We ran r²SCAN+D3(BJ) on WMo₃S₆Te₂ [No. 44] (under biaxial strain of -1.5% in the (010) plane) and found that its computed minimum vertical band gap is 0.915 eV.
We ran HSE06@PBE on SnCO₄ [No. 9] (under biaxial strain of +1% in the (001) plane) and found that its computed minimum vertical band gap is 4.233 eV.
Experimentally, Al3GaO6 (alloy, R-3c) has a band gap of 7.88 eV (film, XPS energy-loss onset). We ran LDA on Al3GaO6 [R3] and found that its computed minimum vertical band gap is 4.432 eV.
We ran PBE0 on SrCa₂F₆ [No. 139] (under biaxial strain of +2% in the (001) plane) and found that its computed minimum vertical band gap is 9.623 eV.
We ran GGA-PBEsol on Na₂TaNbO₆ [No. 123] and found that its computed minimum vertical band gap is 2.029 eV.
We ran SCAN on LaYO₃ [No. 156] (in the unit cell of LaScO₃) and found that its computed minimum vertical band gap is 4.926 eV.
We ran GGA-PBE on KRbFBr [No. 47] and found that its computed minimum vertical band gap is 4.601 eV.
We ran HSE06@PBE on Ga₂AlPAs₂ [No. 119] and found that its computed minimum vertical band gap is 1.840 eV.